Simulation summary

| Formula | Symmetry | observed | Method | Mean atomic volume [Å³/atom] |
|---|---|---|---|---|
| TlTe2 | P4/mmm | - | r²SCAN+rVV10 | 36 |
| NiLi2Si | P4/nmm | - | r2SCAN meta-GGA | 12 |
| gamma-CdO2H2 | - | volume = 9.85 Å³/atom (diffraction) | r²SCAN+rVV10 | 10 |
| AlCuSc2 | Fm-3m | - | r²SCAN+rVV10 | 18 |
| PtSiS | Pca21 | - | HSE06 hybrid DFT | 16 |
| Cu2Te | Fm-3m | - | r²SCAN+rVV10 | 19 |
| ScNbO4 | C2 | - | r2SCAN meta-GGA | 13 |
| PdCl3 | Immm | - | r²SCAN+rVV10 | 22 |
| RuLiP | P4/nmm | - | r2SCAN meta-GGA | 15 |
| Li3LaBi2 | P-3m1 | volume = 24.06 Å³/atom (200 K, diffraction) | r2SCAN meta-GGA | 25 |
| SnZnK7Rb | Ama2 | - | r2SCAN meta-GGA | 60 |
| Ir5Zn2GaB2 | P4/mbm | - | r2SCAN meta-GGA | 13 |